Computed values

crystal, space group, case, observed, functional, result
CoMnNi2, C2/m, -, -, MEAM (force field), G_H 74.50 GPa; Young's modulus (Voigt–Reuss–Hill average) 197.3 GPa; Poisson's ratio (Voigt–Reuss–Hill average) 0.324; longitudinal sound speed in the polycrystalline material 5.794 km s⁻¹; transverse sound velocity v_t of the polycrystalline aggregate 2.955 km s⁻¹; elastic Debye temperature θ_D 439.9 K
rocksalt NZr, Fm-3m, -, volume 11.99 Å³/atom (diffraction), DFT-PBE, atomic volume 12.2 A^3/atom
L12 FePd3, Pm-3m, "+2.4% (110) biaxial strain, out-of-plane dimension fixed", "unstrained FePd3 (Cu3Au type, Pm-3m): saturation moment per atom 1 μB (approximate value)", DFT (r2SCAN), net magnetization 1.10 Bohr magnetons per atom
As6Ca5Ga2, Pbam, pressure: 0.5 GPa, -, HSE06@PBE, calculated bandgap energy 0.73 eV